DFT results

crystal & symmetry & case & measured & method & remark & result \\
\hline
WGeSi & C2/c & - & - & r2SCAN & - & ΔE$_{f}$ 0.08 eV per atom \\
CaS & P6$_{3}$/mmc & +0.5% uniaxial strain parallel to [11-20] & unstrained CaS (Fm-3m): band gap 4.41 eV & BEEF-vdW & - & theoretical E$_{g}$ 2.77 eV \\
AuB4 & R-3m & - & - & HISS+SOC & - & density of states N(E) averaged over approximately E$_{F}$ ± 0.2 eV 0.189 states/eV per atom \\
Pb$_{2}$SnS$_{3}$ & Pmmn & - & - & r2SCAN & - & average volume per atom 26.6 Å3/atom \\
ordered Na$_{0.5}$Li$_{0.5}$SnF$_{3}$ & R3 & - & - & HISS+SOC & doubtful & frequency of the lowest Γ-point optical mode (negative values denote imaginary frequencies) 44.79 cm-1 \\
B20 CoSi & P213 & +1.5% uniaxial strain along [111] & - & WC & - & average volume per atom 10.8 Å3/atom \\
Fe$_{3}$Ni$_{3}$Zn$_{2}$C$_{2}$ & Fmmm & - & - & r2SCAN & - & Ni–neighbour distance averaged over the 2 closest atoms 1.880 Å \\
chalcopyrite MgSiP2 & I-42d & - & band gap 2.34 eV (chalcopyrite, UV-vis-NIR transmittance) & GLLB-SC & - & theoretical E$_{g}$ 2.47 eV \\
Ti$_{5}$Pt$_{3}$ & Im-3m & - & - & r2SCAN & - & average volume per atom 15.6 Å3/atom \\
LiNbO3-type ZnGeO$_{3}$ & R3c & - & - & rigid-ion Morse (force field) & - & average volume per atom 9.4 Å3/atom \\
ordered Mg$_{0.6}$Zn$_{0.4}$Se$_{0.4}$Te$_{0.6}$ & Imm2 & - & - & SevenNet-0 (machine-learned potential) & without LO-TO splitting & maximum zone-center phonon frequency (no LO-TO splitting) 283 cm-1 \\
GePbSi2C3Sn & Cm & - & - & HSEsol & - & average volume per atom 15.4 Å3/atom \\